Simulation summary

| compound | symmetry | case | theory | V/N [Å³ per atom] | lab value |
|---|---|---|---|---|---|
| ScIn2N3 | P3m1 | - | PET-OMAD-S (machine-learned potential) | 15.0 | - |
| NiAs-type titanium monosulfide | - | +1.5% biaxial strain in the (0001) plane | DFT (LDA) | 14.2 | unstrained TiS (P63/mmc): volume 15.18 Å³/atom (diffraction) |